{"formula": "Cu4Sn3Pb5", "sg": "P-43m, No. 215", "xc": "HISS", "volume [Å³/atom]": 24.1}
{"formula": "SnPb5S3Te3", "sg": "Cm, No. 8", "xc": "r²SCAN", "volume [Å³/atom]": 31.1}
{"formula": "LiAgScAlSe4", "sg": "I-4, No. 82", "xc": "PET-OMAD-S (machine-learned potential)", "volume [Å³/atom]": 24.7}
{"formula": "Hf4NiSi", "sg": "P4/mcc, No. 124", "xc": "PET-OMat-S (machine-learned potential)", "volume [Å³/atom]": 18.4}
{"formula": "Zr4ZnCdO", "sg": "P-1, No. 2", "xc": "SevenNet-0 (machine-learned potential)", "remark": "doubtful: it relaxed to a cell whose proportions differ from the given one's by over 8%", "volume [Å³/atom]": 19.0}
{"formula": "V2IrTe6", "sg": "C2/m, No. 12", "xc": "PBEsol", "volume [Å³/atom]": 23.5}
{"formula": "BeAg2SnTeS3", "sg": "P1, No. 1", "xc": "r²SCAN", "volume [Å³/atom]": 23.2}
{"formula": "ordered InTe0.25Se0.375S0.375", "sg": "Cm, No. 8", "xc": "SevenNet-l3i5+D3(BJ) (machine-learned potential)", "volume [Å³/atom]": 30.2}
{"formula": "PbZrSe3", "sg": "Pnma, No. 62", "xc": "PBEsol", "volume [Å³/atom]": 26.3}
{"formula": "CdS", "sg": "Pmmn", "measured": "CdS (F-43m): volume 24.81 Å³/atom (diffraction)", "xc": "SevenNet-0 (machine-learned potential)", "volume [Å³/atom]": 28.6}
{"formula": "MgMn2Rh3", "sg": "P4/mmm, No. 123", "xc": "r²SCAN", "volume [Å³/atom]": 14.1}
{"formula": "Sb6S4Te5", "sg": "Cm, No. 8", "xc": "rVV10", "volume [Å³/atom]": 30.3}
{"formula": "Co2NiAg", "sg": "I4/mmm, No. 139", "xc": "PET-OMat-S (machine-learned potential)", "volume [Å³/atom]": 12.6}
{"formula": "ZrTaNb4W2S16", "sg": "Amm2, No. 38", "xc": "rev-vdW-DF2", "volume [Å³/atom]": 19.4}
{"formula": "MnPd4", "sg": "I4/m, No. 87", "xc": "PBEsol", "remark": "not the ground state", "volume [Å³/atom]": 14.5}
{"formula": "SbAs3Ag4Se8", "sg": "R-3m, No. 166", "xc": "r2SCAN+D3(BJ)", "volume [Å³/atom]": 21.6}